Simulation summary

According to HSE06@PBE, Sr2SnGeF8 (space group P4mm) has a calculated minimum direct energy gap of 4.608 eV.

At the DFT-HSE06 level, an atomically thin sheet of Hf2TiSnS8 (+3.2% biaxial strain in its plane) shows a calculated minimum direct energy gap of 1.783 eV.

At the HSE06@PBE level, W3MoS4Se4 (space group Pm) (+1.5% uniaxial strain along [010]) shows a calculated minimum direct energy gap of 1.706 eV.

Experiment gives unstrained WO3 (P21/c) a smallest direct gap of 3.5 eV (direct optical gap, photoelectrochemical). At the HSE06@PBE level, alpha-tungstia (space group P4/nmm) (+1.6% biaxial strain in the (001) plane, other dimensions held) shows a calculated minimum direct energy gap of 2.181 eV.

According to LAK, ZrGeSi2N4O2 (space group P1) has a calculated minimum direct energy gap of 4.046 eV.

According to rSCAN, Pb2ZrTiO6 (lead zirconate titanate 50/50) (space group R3m) has a calculated minimum direct energy gap of 3.128 eV.

At the DFT-HSE06 level, HgZnSeTe (space group Pmm2) shows a calculated minimum direct energy gap of 0.553 eV.

At the HSE06@PBE level, ordered Hf0.5Zr0.5Cl4 (space group P2) (+1.5% biaxial strain in the (001) plane) shows a calculated minimum direct energy gap of 5.275 eV.

Experiment gives Ga0.8Al0.2Sb (alloy, F-43m) a band gap of 0.94 eV (300 K, cast ingot, p-type 8.6e17 to 2.8e18 cm-3, optical). At the r²SCAN+D3(BJ) level, ordered Ga0.8Al0.2Sb (space group I-4) shows a calculated minimum direct energy gap of 0.774 eV.

According to DFT (LDA), As2STe2 (space group Cm) (remark: doubtful: the gap is so narrow that the bands may be crossed or inverted) has a calculated minimum direct energy gap of 0.318 eV.

At the WC level, ScGaO3 (space group P63/mmc) shows a calculated minimum direct energy gap of 2.727 eV.

At the HSE06@PBE level, Cd4ZnSeS4 (space group Cm) shows a calculated minimum direct energy gap of 1.941 eV.

According to DFT (LDA), Zn2SnGeO6 (space group R3) (+3% biaxial strain in the (0001) plane) has a calculated minimum direct energy gap of 0.764 eV.

In the lab, unstrained In0.5Ga0.5P (alloy, F-43m) shows a band gap of 1.9 eV (298 K, direct, random alloy (disordered Ga/In)). At the DFT-PBEsol level, ordered In0.5Ga0.5P (space group P-4m2) (on the lattice of InGaAs2) shows a calculated minimum direct energy gap of 0.231 eV.

At the DFT-HSE06 level, TiSn2S3Se3 (space group P3m1) (-0.75% biaxial strain in the (0001) plane) shows a calculated minimum direct energy gap of 1.027 eV.

According to HSE06@PBE, Sn2GeSiO8 (space group P-4m2) has a calculated minimum direct energy gap of 4.415 eV.

At the mBJ level, Zn2ScAl3O8 (space group R-3m) (+1.6% biaxial strain in the (0001) plane) shows a calculated minimum direct energy gap of 5.488 eV.

At the DFT-PBEsol level, SnSi2Ge3 (space group I-4m2) (-3% biaxial strain in the (001) plane) (remark: doubtful: the gap is so narrow that the bands may be crossed or inverted) shows a calculated minimum direct energy gap of 0.221 eV.

At the HSE06@PBE level, ordered Si0.25Ge0.75O2 (space group C2) shows a calculated minimum direct energy gap of 5.479 eV.

According to DFT-r2SCAN, ordered Hf0.5Zr0.5O2 (space group Pmmn) has a calculated minimum direct energy gap of 4.787 eV.

According to DFT-HSE06, ordered Hf0.5Ti0.5I4 (space group P2) (+1% uniaxial strain along [100]) has a calculated minimum direct energy gap of 1.999 eV.

When Ta2O5 (Amm2) is measured, the band gap is 4.0 eV (powder, diffuse reflectance). At the LAK level, Ta2O5 (ditantalum pentoxide) (space group Pmmn) shows a calculated minimum direct energy gap of 3.652 eV.

Measurements on GaS (3-layer polytype, R-3m) find a band gap of 2.55 eV (film, room-temperature photoluminescence). According to r²SCANh, GaS (gallium monosulfide) (space group R-3m) (-1.2% biaxial strain in the (0001) plane) has a calculated minimum direct energy gap of 2.757 eV.

At the PBE0@PBE level, B3 magnesium monosulfide shows a calculated minimum direct energy gap of 5.211 eV.